Within SevenNet-l3i5 (machine-learned potential), LaAgO3 (space group R-3c) (on the lattice of LaCuO3) (remark: without LO-TO splitting) is found to have a highest optical phonon frequency at Γ of 748 1/cm.

rhombohedral Hg4Se2Te5Zn3 (space group No. 160) (under biaxial strain of +0.8% in the (11-20) plane) was studied in Stillinger-Weber (force field) (remark: without LO-TO splitting), where its highest optical phonon frequency at Γ equals 291 1/cm.

Within r2SCAN, tetragonal Ca2HgNSb (space group No. 123) (remark: without LO-TO splitting) is found to have a highest optical phonon frequency at Γ of 418 1/cm.

Within r2SCAN, monoclinic Al3As3InN (space group No. 6) (remark: without LO-TO splitting) is found to have a highest optical phonon frequency at Γ of 619 1/cm.

Within PBEsol, A15 PdTi3 (remark: without LO-TO splitting) is found to have a highest optical phonon frequency at Γ of 294 1/cm.

Within r2SCAN, rhombohedral BeMn3Ta2 (space group No. 166) (remark: without LO-TO splitting) is found to have a highest optical phonon frequency at Γ of 607 1/cm.

Within r²SCAN+rVV10, tetragonal GeO2Sn (space group No. 99) (under biaxial strain of -4.5% in the (001) plane) (remark: without LO-TO splitting) is found to have a highest optical phonon frequency at Γ of 586 1/cm.

Within r2SCAN, trigonal CaCu2Pb2Sc (space group No. 164) (under biaxial strain of +1.5% in the (0001) plane, other dimensions fixed) (remark: without LO-TO splitting) is found to have a highest optical phonon frequency at Γ of 197 1/cm.

Within r2SCAN, orthorhombic Rh2Ti (space group No. 65) (under biaxial strain of -0.5% in the (001) plane) (remark: without LO-TO splitting) is found to have a highest optical phonon frequency at Γ of 282 1/cm.

AuBO2 (space group Cc) was studied in PBEsol (remark: without LO-TO splitting), where its highest optical phonon frequency at Γ equals 1328 1/cm.

Within HSE06+D3(BJ), monoclinic BiISe (space group No. 12) (remark: without LO-TO splitting) is found to have a highest optical phonon frequency at Γ of 193 1/cm. When BiISe (Pnma) is measured, the highest zone-centre phonon is 181 cm⁻¹ (film, Raman).

3R-MoSe2 (space group R3m) was studied in GFN1-xTB (tight binding) (remark: doubtful: it relaxed to a cell whose proportions differ from the given one's by over 8%; without LO-TO splitting), where its highest optical phonon frequency at Γ equals 290 1/cm. Experimentally, MoSe2 (2H, P63/mmc) has a highest zone-centre phonon of 353 cm⁻¹ (few layers, film, 2 layers, 300 K, confocal Raman).

Within GFN1-xTB (tight binding), trigonal As3Ga8P4Sb (space group No. 156) (remark: without LO-TO splitting) is found to have a highest optical phonon frequency at Γ of 344 1/cm.

cubic MoV (space group No. 227) was studied in PET-OMAD-S (machine-learned potential) (remark: without LO-TO splitting), where its highest optical phonon frequency at Γ equals 300 1/cm.

Within r2SCAN, triclinic O12Pb3Sr4Zr (space group No. 2) (under biaxial strain of -1.6% in the (010) plane) (remark: without LO-TO splitting) is found to have a highest optical phonon frequency at Γ of 704 1/cm.

monoclinic AuGa2Mg4Pt3 (space group No. 5) (under biaxial strain of +3% in the (001) plane, other dimensions fixed) was studied in PBEsol (remark: without LO-TO splitting), where its highest optical phonon frequency at Γ equals 262 1/cm.

CaAgAl4 (space group F-43m) was studied in PBEsol (remark: without LO-TO splitting), where its highest optical phonon frequency at Γ equals 403 1/cm.

Within HSE06, monoclinic Ge2Si2Sn (space group No. 8) (P = 1 GPa) (remark: without LO-TO splitting) is found to have a highest optical phonon frequency at Γ of 415 1/cm.

tetragonal CdH5Rb3 (space group No. 140) (under biaxial strain of +0.8% in the (001) plane) was studied in r2SCAN (remark: without LO-TO splitting), where its highest optical phonon frequency at Γ equals 1430 1/cm.

monoclinic CNNb2Ta2 (space group No. 6) was studied in PBEsol (remark: without LO-TO splitting), where its highest optical phonon frequency at Γ equals 671 1/cm.

Within GFN1-xTB (tight binding), anatase TiO2 (space group I41/amd) (+1.6% uniaxial strain along [001]) (remark: without LO-TO splitting) is found to have a highest optical phonon frequency at Γ of 540 1/cm. In experiments on unstrained TiO2 (anatase, I41/amd), the highest zone-centre phonon is 639 cm⁻¹ (powder, Raman).

Within PET-OMat-S (machine-learned potential), orthorhombic MoPt2 (space group No. 71) (-1.5% [100] uniaxial strain) (remark: without LO-TO splitting) is found to have a highest optical phonon frequency at Γ of 180 1/cm.

1T-NbSe2 (+0.75% [1-100] uniaxial strain) was studied in rVV10 (remark: without LO-TO splitting), where its highest optical phonon frequency at Γ equals 287 1/cm.

tetragonal Cs2GeHgSe4 (space group No. 121) (-2.4% [110] uniaxial strain) was studied in r2SCAN (remark: without LO-TO splitting), where its highest optical phonon frequency at Γ equals 266 1/cm.